tetragonal Zn3P2: theory against experiment

Lattice constant a: calculated: rev-vdW-DF2 8.082 Å; optB86b-vdW 8.066 Å; DFT (PBEsol) 7.986 Å; rVV10 8.174 Å; optB88-vdW 8.129 Å; DFT-LDA 7.889 Å; r2SCAN+D4 7.995 Å; HSE06 hybrid DFT 8.094 Å; SCAN 8 Å; PBE0 8.087 Å; DFT (PBE) 8.121 Å; r2SCAN meta-GGA 8.034 Å; B3LYP 8.24 Å; vdW-DF2 8.396 Å | measured: 8.11 Å (Zn3P2 type); 8.097 Å (tetragonal); 8.113 Å (tetragonal, Zn3P2 type (D5_9), single crystal, single-crystal X-ray diffraction)
Transverse speed of sound: calculated: BEEF-vdW 2.68 km/s; LAK 2.99 km/s; optB88-vdW 2.56 km/s; AM05 2.74 km/s; r2SCAN+D4 2.91 km/s; revPBE 2.74 km/s; r2SCAN meta-GGA 2.9 km/s; r2SCAN+rVV10 2.88 km/s; SCAN 2.88 km/s; RPBE 2.74 km/s; r2SCAN+D3 2.91 km/s; DFT (PBE) 2.72 km/s | measured: 2501 m/s, or 2.501 km/s (polycrystal, ultrasonic)
Lattice constant c: calculated: r2SCAN0 11.35 Å; DFT (PBEsol) 11.22 Å; r2SCAN-L 11.35 Å; BEEF-vdW 11.53 Å; DFT (PBE) 11.43 Å; r2SCAN+rVV10 11.29 Å; optB88-vdW 11.46 Å; HSE06 hybrid DFT 11.4 Å; r2SCAN meta-GGA 11.32 Å; RPBE 11.59 Å; DFT-LDA 11.12 Å; optB86b-vdW 11.34 Å; rVV10 11.54 Å; PBE0 11.4 Å | measured: 11.473 Å (tetragonal)
Density: calculated: r2SCAN meta-GGA 4.69 g/cm³; DFT (PBE) 4.547 g/cm³; DFT (PBEsol) 4.791 g/cm³; HSE06 hybrid DFT 4.58 g/cm³; r2SCAN+rVV10 4.75 g/cm³ | measured: 4.55 g/cm³ (tetragonal, 286 K); 4.485 g/cm³ (300 K, pycnometry)
Formation energy: calculated: r2SCAN+SOC -0.27 eV/atom; DFT-LDA -0.165 eV/atom; BEEF-vdW -0.212 eV/atom; DFT (PBE) -0.208 eV/atom; HSE06+D3 -0.23 eV/atom; PET-OMATPES (a learned potential that was trained on r2SCAN), at its own relaxed structure and not DFT's -0.277 eV/atom; r2SCAN+D3 -0.257 eV/atom; HSE06 hybrid DFT -0.281 eV/atom; vdW-DF3-opt2 -0.182 eV/atom; r2SCAN-L -0.251 eV/atom; LAK -0.342 eV/atom; PBE0 -0.288 eV/atom; DFT (PBEsol) -0.166 eV/atom; OFR2 -0.219 eV/atom | measured: -165.3 kJ/mol, or -0.34271 eV/atom (formation enthalpy, 298 K); -38 kcal/mol, or -0.33 eV/atom (formation enthalpy, 298 K); -159 kJ/mol, or -0.3296 eV/atom (formation enthalpy, tetragonal, 298 K)
Volume: calculated: PBE+D3 17.97 Å³/atom; r2SCAN meta-GGA 18.27 Å³/atom; PET-OMAD-S (machine-learned potential) 17.91 Å³/atom; PET-OMat (a learned potential that was trained on PBE), at its own relaxed structure and not DFT's 18.84 Å³/atom; DFT (PBEsol) 17.89 Å³/atom; RPBE 19.53 Å³/atom; LAK 18.96 Å³/atom; DFT-LDA 17.3 Å³/atom; HSE06+D3 17.8 Å³/atom; PBE0 18.63 Å³/atom; HSE06 hybrid DFT 18.67 Å³/atom; DFT (PBE) 18.84 Å³/atom; PET-OMat-S+D3(BJ) (machine-learned potential) 17.97 Å³/atom; SevenNet-0 (machine-learned potential) 18.92 Å³/atom | measured: 18.59 Å³/atom (diffraction)